First-principles data

SbSeI [Pnma]
functional: PBE+D3
computed E_gap: 1.3 eV
experiment: band gap = 1.61 eV (SbSI type)

hexagonal Na3P [P6_3/mmc]
functional: PBE
computed E_gap: 0.4 eV

ordered W0.5Mo0.5Se2 [Pmmn], two-dimensional structure, 5 layers
functional: PBE+D3(BJ)
computed E_gap: 0.9 eV
experiment: W0.5Mo0.5Se2 (monolayer, P63/mmc): optical gap = 1.57 eV (monolayer, 300 K, photoluminescence)

ordered CrAs0.5Sb0.5(11-20) slab [P-6m2], 5.7 Å film
functional: PBE
computed E_gap: 0.0 eV

YAgPb [P-62m]
functional: LDA (VWN)
computed E_gap: 0.0 eV

CrF2 [P2_1/c]
functional: HSE06
computed E_gap: 3.7 eV

ordered Mg2Si0.5Ge0.5(101) slab [P4/mmm], 14.5 Å film
functional: PBE
computed E_gap: 0.4 eV

orthorhombic SnSe [Pnma], two-dimensional structure, 4 layers
functional: HSE06@PBE
computed E_gap: 1.1 eV
experiment: SnSe (alpha phase, Pnma): band gap = 1.4 eV (few layers, film, 6 layers, 4.2 K, scanning tunneling spectroscopy)

hexagonal Li3P(10-10) slab, 3.6 Å film
functional: HSE06
computed E_gap: 1.5 eV

WSeTe [P-3m1], sheet, 1 layer
functional: HSE06@PBE
computed E_gap: 1.9 eV

PtAu2Cu9(0001) slab [P-3m1], 12.8 Å film
functional: PBE
computed E_gap: 0.0 eV

Zr2NbN3(010) slab [Immm], 9.1 Å film
functional: PBEsol
computed E_gap: 0.0 eV